First-principles data

Q: What does GW (G0W0@PBE) give for Al₂PAs (space group R3m, No. 160) ((0001) biaxial strain, ε = -0.5%)?
A: The calculated smallest direct gap is 2.948 eV.

Q: What does HSE06@PBE give for Ga₅P₂As₂Sb (space group Cm, No. 8)?
A: The calculated smallest direct gap is 1.291 eV.

Q: What does PBE0@PBE give for willemite-II silicon nitride (space group I-43d, No. 220) (pressurized to 2 GPa)?
A: The calculated smallest direct gap is 6.465 eV.
Measurements on Si3N4 (Fd-3m) at ambient pressure find a band gap of 5.05 eV.

Q: What does hybrid DFT (HSE06) give for Zn₂AsBr (space group R3m, No. 160)?
A: The calculated smallest direct gap is 0.291 eV.